Calculated properties

Crystal	Symmetry	System	Functional	Theoretical band gap [eV]	measured
In$_{2}$CuTi$_{2}$Zr	I4/mmm	-	HISS	0.00	-
orthorhombic CuSrO$_{2}$	-	+2.4% shear strain between [010] and [001]	hybrid DFT (HSE06)	0.00	CuSrO2 (Cmcm): optical gap 1.42 eV (roughly, for light polarised along the Cu–O chains, at 300 K, by optical absorption and photoreflectance, on a single crystal)
RhCu$_{3}$	Immm	-	DFT (LDA)	0.00	-
Y$_{2}$Ge$_{2}$O$_{7}$ (yttrium digermanate)	C2/m	+2% biaxial strain in the (001) plane	GW (G0W0@r²SCAN)	6.29	-
MgMoO$_{4}$ (magnesium molybdate)	Cmcm	-	PBEsol+U	4.27	MgMoO4 (C2/m): optical gap 4.97 eV (the energy at which the edge's Urbach tails converge, from 100 to 500 K, by optical absorption, on a single crystal)
Sc4ZrC4	I4/m	-	hybrid DFT (HSE06)	0.00	-
BiYCd$_{2}$O$_{6}$	R3	-	hybrid DFT (HSE06)	2.58	-
LaAuNiZn	R3m	-	DFT (LDA)	0.00	-
Ag$_{2}$Cs$_{3}$Cl$_{2}$Br$_{3}$	I4/mmm	+1% uniaxial strain along [110]	r²SCAN+SOC	2.66	-
Si$_{3}$C	P$\bar{3}$m1	+3% uniaxial strain along [11-20], other dimensions held	hybrid DFT (HSE06)	0.00	-
GaCr	Cmcm	-	PBEsol+DMFT	0.00	-
TaLa$_{3}$O$_{7}$	C222$_{1}$	-	evGW0@r²SCAN	5.73	TaLa3O7 (orthorhombic weberite, Cmcm): band gap 4.6 eV
Al$_{2}$NiPt$_{3}$Y$_{2}$	P3m1	-	r²SCAN+rVV10	0.00	-
Al$_{2}$InAs$_{2}$Sb	Pm	on the lattice of GaAl2As2Sb	mBJ	0.93	-
delafossite copper indium oxide	-	-	hybrid DFT (HSE06)	1.68	-
CrP (chromium(III) phosphide)	Cmcm	-	PBEsol+DMFT	0.00	-
Zn$_{4}$SSe$_{3}$	P3m1	-	hybrid DFT (HSE06)	2.55	-
half-Heusler SnIrNb	-	-	r²SCANh	1.37	-
Pb$_{2}$NiZnY	I$\bar{4}$m2	-	PBEsol+DMFT	0.00	-
GeSi$_{4}$C$_{5}$	I$\bar{4}$	-	DFT (LDA)	1.42	-
TiAlCo2	P4/mmm	-	MVS	0.00	-
Zn$_{3}$Cu$_{2}$	R$\bar{3}$m	-	HISS	0.00	-
AuCs$_{5}$I$_{4}$	I4/mmm	-	hybrid DFT (HSE06)	3.39	-
AlGa$_{2}$AsSb$_{2}$	Imm2	on the lattice of Ga2AlPSb2	hybrid DFT (HSE06)	1.31	-